Computed values

Within r2SCAN, GaAlNAs (R3m) (-0.75% biaxial strain in the (0001) plane) is found to have an a-axis lattice constant of 3.563 Å, a cell parameter along the c axis of 17.89 Å, a calculated density of 4.702 g cm⁻³, an average distance from each atom to its closest neighbor of 2.053 Å, a shortest Al–neighbor distance in the first coordination shell of 1.871 Å and a longest Al–X distance (X = first-shell neighbor) of 1.871 Å.
natroxalate (NaCO2) (-1% strain applied along the [010] axis) was studied in PBEsol, where its a-axis lattice constant equals 3.485 Å, its length of lattice vector b equals 5.211 Å, its cell parameter along the c axis equals 10.44 Å, its calculated density equals 2.350 g cm⁻³, its average distance from each atom to its closest neighbor equals 1.527 Å and its shortest Na–neighbor distance in the first coordination shell equals 2.315 Å. Measurements on NaCO2 (P21/c) find a = 3.479 Å (X-ray diffraction, on the paper's own axes).
Within PBE, tantalum vanadium oxide (TaVO5) (Pm, #6) is found to have an a-axis lattice constant of 3.839 Å, a length of lattice vector b of 3.671 Å, a cell parameter along the c axis of 6.509 Å, a calculated density of 5.744 g cm⁻³, an average distance from each atom to its closest neighbor of 1.826 Å and a conventional unit-cell parameter β of 100.6 °.
Ni2Cu3 intermetallic (C2/m, #12) was studied in PBEsol, where its a-axis lattice constant equals 8.261 Å, its length of lattice vector b equals 2.485 Å, its cell parameter along the c axis equals 6.094 Å, its calculated density equals 9.395 g cm⁻³, its average distance from each atom to its closest neighbor equals 2.455 Å and its conventional unit-cell parameter β equals 119.5 °.
MnFeCo3Ni3 (P4mm) (+3% uniaxial strain along [001]) was studied in PBEsol, where its a-axis lattice constant equals 3.447 Å, its cell parameter along the c axis equals 7.164 Å, its calculated density equals 9.047 g cm⁻³, its average distance from each atom to its closest neighbor equals 2.437 Å, its shortest Mn–neighbor distance in the first coordination shell equals 2.437 Å and its longest Mn–X distance (X = first-shell neighbor) equals 2.501 Å.
Within LDA, mohite (Cu2SnS3) (-0.8% strain applied along the [010] axis) is found to have an a-axis lattice constant of 6.549 Å, a length of lattice vector b of 11.21 Å, a cell parameter along the c axis of 6.571 Å, a calculated density of 5.012 g cm⁻³, an average distance from each atom to its closest neighbor of 2.267 Å and a shortest Sn–neighbor distance in the first coordination shell of 2.399 Å. As measured, Cu2SnS3 (Cc) has a = 6.653, b = 11.537, c = 6.665 Å (single crystal, single-crystal X-ray diffraction, on the paper's own axes). As measured, unstrained Cu2SnS3 (monoclinic, Cc) has a density of 4.708 g/cm³ (X-ray density).
Within PBE, In4GaPAs4 (I4mm) is found to have an a-axis lattice constant of 3.989 Å, a cell parameter along the c axis of 28.26 Å, a calculated density of 6.350 g cm⁻³, an average distance from each atom to its closest neighbor of 2.743 Å, a shortest P–neighbor distance in the first coordination shell of 2.535 Å and a longest P–X distance (X = first-shell neighbor) of 2.865 Å.
scandium indium aluminum nitride (Sc2InAlN4) (R-3m, #166) (+2.4% equibiaxial strain in (0001)) was studied in PBEsol, where its a-axis lattice constant equals 3.220 Å, its cell parameter along the c axis equals 30.01 Å, its calculated density equals 5.319 g cm⁻³, its average distance from each atom to its closest neighbor equals 2.219 Å, its shortest N–neighbor distance in the first coordination shell equals 2.169 Å and its longest N–X distance (X = first-shell neighbor) equals 2.310 Å.
Within r2SCAN, In3P2As (P3m1, #156) (-1.5% equibiaxial strain in (0001)) is found to have an a-axis lattice constant of 4.159 Å, a cell parameter along the c axis of 10.44 Å, a calculated density of 5.111 g cm⁻³, an average distance from each atom to its closest neighbor of 2.558 Å, a shortest In–neighbor distance in the first coordination shell of 2.551 Å and a longest In–X distance (X = first-shell neighbor) of 2.634 Å.
Ga3NPAs (P3m1, #156) (+2.4% equibiaxial strain in (11-20)) was studied in PBE, where its a-axis lattice constant equals 3.794 Å, its cell parameter along the c axis equals 9.454 Å, its calculated density equals 4.737 g cm⁻³, its average distance from each atom to its closest neighbor equals 2.217 Å, its shortest N–neighbor distance in the first coordination shell equals 1.993 Å and its longest N–X distance (X = first-shell neighbor) equals 2.380 Å.
quartz (SiO2) (P3_221, #154) (+2% equibiaxial strain in (0001)) was studied in PBE, where its a-axis lattice constant equals 5.130 Å, its cell parameter along the c axis equals 5.493 Å, its calculated density equals 2.391 g cm⁻³, its average distance from each atom to its closest neighbor equals 1.627 Å, its shortest O–neighbor distance in the first coordination shell equals 1.627 Å and its longest O–X distance (X = first-shell neighbor) equals 1.628 Å. In experiments on unstrained SiO2 (alpha-quartz, P3121), a = 4.913, c = 5.405 Å (powder XRD). In experiments on unstrained SiO2 (β-quartz (low-temperature form, trigonal), P3121), the density is 2.65 g/cm³ (293 K).
Within PBE, L12 Ni3Pt is found to have an a-axis lattice constant of 3.655 Å, a calculated density of 12.62 g cm⁻³ and an average distance from each atom to its closest neighbor of 2.584 Å. When it is measured, a = 3.67 Å (cP4).
Ta3Nb3Ga2 intermetallic (Pmm2, #25) (-2% strain applied along the [100] axis) was studied in PBEsol, where its a-axis lattice constant equals 4.967 Å, its length of lattice vector b equals 5.208 Å, its cell parameter along the c axis equals 5.161 Å, its calculated density equals 11.95 g cm⁻³, its average distance from each atom to its closest neighbor equals 2.590 Å and its shortest Nb–neighbor distance in the first coordination shell equals 2.463 Å.
PbAl2ZrO6 (Imm2) (-4.5% biaxial strain in the (010) plane) was studied in PBEsol, where its a-axis lattice constant equals 5.130 Å, its length of lattice vector b equals 7.858 Å, its cell parameter along the c axis equals 5.027 Å, its calculated density equals 7.349 g cm⁻³, its average distance from each atom to its closest neighbor equals 1.925 Å and its shortest Pb–neighbor distance in the first coordination shell equals 2.293 Å.
Within r2SCAN, lead tin selenide (Pb5SnSe6) (P2/m, #10) (+0.8% equibiaxial strain in (010)) is found to have an a-axis lattice constant of 7.605 Å, a length of lattice vector b of 4.320 Å, a cell parameter along the c axis of 10.76 Å, a calculated density of 7.652 g cm⁻³, an average distance from each atom to its closest neighbor of 3.072 Å and a shortest Sn–neighbor distance in the first coordination shell of 3.042 Å.
Pd5IrGeSi2 (Amm2, #38) (-1.5% equibiaxial strain in (010)) was studied in r2SCAN, where its a-axis lattice constant equals 3.661 Å, its length of lattice vector b equals 11.10 Å, its cell parameter along the c axis equals 6.437 Å, its calculated density equals 10.84 g cm⁻³, its average distance from each atom to its closest neighbor equals 2.440 Å and its shortest Si–neighbor distance in the first coordination shell equals 2.324 Å.
manganese tin chloride (MnSnCl6) (R3, #146) was studied in rev-vdW-DF2, where its a-axis lattice constant equals 6.322 Å, its cell parameter along the c axis equals 17.51 Å, its calculated density equals 3.175 g cm⁻³, its average distance from each atom to its closest neighbor equals 2.480 Å, its shortest Cl–neighbor distance in the first coordination shell equals 2.474 Å and its longest Cl–X distance (X = first-shell neighbor) equals 2.520 Å.
Within PBE, elpasolite Cs2NaLaCl6 is found to have an a-axis lattice constant of 11.15 Å, a calculated density of 3.068 g cm⁻³ and an average distance from each atom to its closest neighbor of 3.012 Å. When it is measured, a = 10.992 Å (elpasolite (cubic K2NaAlF6 type), powder X-ray diffraction). When Cs2NaLaCl6 (elpasolite, Fm-3m) is measured, the density is 3.26 g/cm³ (single crystal, Ce-doped).
Within PBE, LaErPAs (R3m, #160) (+0.5% strain applied along the [0001] axis) is found to have an a-axis lattice constant of 4.193 Å, a cell parameter along the c axis of 20.61 Å, a calculated density of 6.539 g cm⁻³, an average distance from each atom to its closest neighbor of 2.927 Å, a shortest P–neighbor distance in the first coordination shell of 2.891 Å and a longest P–X distance (X = first-shell neighbor) of 2.989 Å.
FePt2Ni intermetallic (P4/mmm, #123) (under 4.5 GPa pressure) was studied in PBE, where its a-axis lattice constant equals 3.840 Å, its cell parameter along the c axis equals 3.654 Å, its calculated density equals 15.55 g cm⁻³, its average distance from each atom to its closest neighbor equals 2.650 Å, its shortest Ni–neighbor distance in the first coordination shell equals 2.650 Å and its longest Ni–X distance (X = first-shell neighbor) equals 2.715 Å. In experiments on FePt2Ni (ferronickelplatinum, P4/mmm) at ambient pressure, a = 3.871, c = 3.635 Å and the density is 15.39 g/cm³.
BaPb3 intermetallic (R-3m, #166) was studied in r2SCAN, where its a-axis lattice constant equals 7.389 Å, its cell parameter along the c axis equals 26.10 Å, its calculated density equals 9.189 g cm⁻³, its average distance from each atom to its closest neighbor equals 3.380 Å, its shortest Pb–neighbor distance in the first coordination shell equals 3.164 Å and its longest Pb–X distance (X = first-shell neighbor) equals 4.226 Å. In the lab, it shows a = 7.287, c = 25.77 Å (hR9) and a density of 9.62 g/cm³ (Mg3In type, single crystal, X-ray density, single-crystal X-ray diffraction).
Ta2O4S (C2/m, #12) (under 6 GPa pressure) was studied in PBEsol, where its a-axis lattice constant equals 8.361 Å, its length of lattice vector b equals 7.368 Å, its cell parameter along the c axis equals 5.750 Å, its calculated density equals 5.458 g cm⁻³ and its average distance from each atom to its closest neighbor equals 1.943 Å.
cubic BaZrO3 (Pm-3m, #221) (+1.2% strain applied along the [111] axis) was studied in PBEsol, where its a-axis lattice constant equals 4.198 Å, its calculated density equals 6.207 g cm⁻³, its average distance from each atom to its closest neighbor equals 2.270 Å, its shortest Zr–neighbor distance in the first coordination shell equals 2.099 Å, its longest Zr–X distance (X = first-shell neighbor) equals 2.099 Å and its mean strain normal to the load axis equals -0.324 %. In experiments on unstrained BaZrO3 (cubic perovskite, Pm-3m), a = 4.18 Å (single crystal XRD) and the density is 6.24 g/cm³.
magnesium zinc fluoride (MgZnF4) (P-42_1m, #113) (+2% equibiaxial strain in (001)) was studied in PBE, where its a-axis lattice constant equals 4.838 Å, its cell parameter along the c axis equals 6.182 Å, its calculated density equals 3.802 g cm⁻³, its average distance from each atom to its closest neighbor equals 2.027 Å, its shortest F–neighbor distance in the first coordination shell equals 2.017 Å and its longest F–X distance (X = first-shell neighbor) equals 2.097 Å.
niobium molybdenum vanadium oxide (Nb2MoVO8) (Pm, #6) (+2% strain applied along the [100] axis) was studied in PBEsol, where its a-axis lattice constant equals 4.892 Å, its length of lattice vector b equals 2.860 Å, its cell parameter along the c axis equals 9.470 Å, its calculated density equals 5.774 g cm⁻³, its average distance from each atom to its closest neighbor equals 1.971 Å and its shortest Nb–neighbor distance in the first coordination shell equals 1.950 Å.
Within PBEsol, β-Ge3N4 (P6_3/m, #176) (+1% equibiaxial strain in (0001)) is found to have an a-axis lattice constant of 8.137 Å, a cell parameter along the c axis of 3.071 Å, a calculated density of 5.166 g cm⁻³, an average distance from each atom to its closest neighbor of 1.845 Å, a shortest N–neighbor distance in the first coordination shell of 1.844 Å and a longest N–X distance (X = first-shell neighbor) of 1.862 Å. In the lab, unstrained Ge3N4 (phase not stated) shows a density of 5.25 g/cm³ (300 K). In the lab, unstrained Ge3N4 (β, P63/m) shows a = 8.038, c = 3.074 Å.
Within r2SCAN, titanium niobium aluminum carbide (TiNbAlC) (P-3m1, #164) is found to have an a-axis lattice constant of 3.074 Å, a cell parameter along the c axis of 27.75 Å, a calculated density of 5.259 g cm⁻³, an average distance from each atom to its closest neighbor of 2.322 Å, a shortest C–neighbor distance in the first coordination shell of 2.102 Å and a longest C–X distance (X = first-shell neighbor) of 2.197 Å.
Within PBE, Ge3Si2 (R3m, #160) is found to have an a-axis lattice constant of 3.982 Å, a cell parameter along the c axis of 48.74 Å, a calculated density of 4.080 g cm⁻³, an average distance from each atom to its closest neighbor of 2.422 Å, a shortest Ge–neighbor distance in the first coordination shell of 2.425 Å and a longest Ge–X distance (X = first-shell neighbor) of 2.490 Å.
Within PBEsol, LiBaP (P-62m) (+0.8% biaxial strain in the (0001) plane) is found to have an a-axis lattice constant of 7.613 Å, a cell parameter along the c axis of 4.495 Å, a calculated density of 3.869 g cm⁻³, an average distance from each atom to its closest neighbor of 2.999 Å, a shortest Li–neighbor distance in the first coordination shell of 2.867 Å and a longest Li–X distance (X = first-shell neighbor) of 3.561 Å.
Within PBE, terbium praseodymium nickel antimonide (TbPr4Ni2Sb) (I4/mcm, #140) is found to have an a-axis lattice constant of 8.014 Å and a cell parameter along the c axis of 13.40 Å.
Within PBE, Pt2CdZn intermetallic (P4/mmm, #123) is found to have an a-axis lattice constant of 2.947 Å, a cell parameter along the c axis of 7.376 Å, a calculated density of 14.72 g cm⁻³ and an average distance from each atom to its closest neighbor of 2.725 Å. As measured, Pt2CdZn (P4/mmm) has a = 2.9, c = 7.24 Å (Guinier powder diffraction).
Within PBEsol, MgNbSc2 (Pmm2) (at 8 GPa) is found to have an a-axis lattice constant of 2.935 Å, a length of lattice vector b of 4.745 Å, a cell parameter along the c axis of 5.464 Å, a calculated density of 4.521 g cm⁻³, an average distance from each atom to its closest neighbor of 2.923 Å and an average distance from the Nb site to its 12 nearest neighbors of 2.989 Å.